First-principles data

[r²SCAN+U] CrO(SO4) (P-1, no. 2): volume per atom = 12 Å^3/atom
[r²SCAN+rVV10] monoclinic potassium hexabromostannate: volume per atom = 32 Å^3/atom
[r²SCAN+rVV10] Li2PtO4H4(OH)2 (C2, no. 5): volume per atom = 7 Å^3/atom
[r²SCAN+U+rVV10] Mo3O3Cl11 (P1, no. 1): volume per atom = 25 Å^3/atom
[r²SCAN+rVV10] Cs2As3 (Fmmm, no. 69): volume per atom = 39 Å^3/atom
[r²SCAN+rVV10] RbCd3As3 (Pm-3n, no. 223): volume per atom = 29 Å^3/atom
[r2SCAN] Th3NbSn4Ge (Cmcm): volume per atom = 26 Å^3/atom
[r²SCAN+rVV10] LaScSb (I4/mmm): volume per atom = 29 Å^3/atom
[PBE] MgTi2B6 (P6/mmm, no. 191): volume per atom = 9 Å^3/atom
[PBEsol] NaCu2P (C2/m): volume per atom = 17 Å^3/atom
[r2SCAN] vlasovite (Na2ZrSi4O11) (C2/c, no. 15): volume per atom = 13 Å^3/atom; vs expt.: volume 12.78 Å³/atom (diffraction)
[PBE] beta-copper mercury iodide (I-42m, no. 121): volume per atom = 35 Å^3/atom; vs expt.: volume 32.45 Å³/atom (diffraction)
[r²SCAN+rVV10] PaOF3 (Cc, no. 9): volume per atom = 13 Å^3/atom
[r²SCAN+rVV10] HgTl2S (R-3m, no. 166), no spin: volume per atom = 29 Å^3/atom
[r²SCAN+U] Eu2CrTaO6 (Fm-3m, no. 225): volume per atom = 12 Å^3/atom
[r2SCAN] Li5Nd4LuSe2S8 (R-3m, no. 166): volume per atom = 22 Å^3/atom
[r2SCAN] CsCu2Cl3 (Cmcm, no. 63): volume per atom = 26 Å^3/atom; vs expt.: volume 26.32 Å³/atom (diffraction)
[r2SCAN] SnCl2F2 (Cmce): volume per atom = 24 Å^3/atom
[r2SCAN] AcSI (P2_1/c, no. 14): volume per atom = 35 Å^3/atom
[r²SCAN+rVV10] NaBS2O8 (P2/c, no. 13): volume per atom = 12 Å^3/atom
[r2SCAN] BaSrBiTaO6 (F-43m, no. 216): volume per atom = 16 Å^3/atom
[r2SCAN] VNi6Rh (Cmmm, no. 65): volume per atom = 11 Å^3/atom
[r²SCAN+rVV10] Ga(OH)F2 (P1, no. 1): volume per atom = 9 Å^3/atom
[r2SCAN] Ca2RhSi2 (C2/m, no. 12): volume per atom = 21 Å^3/atom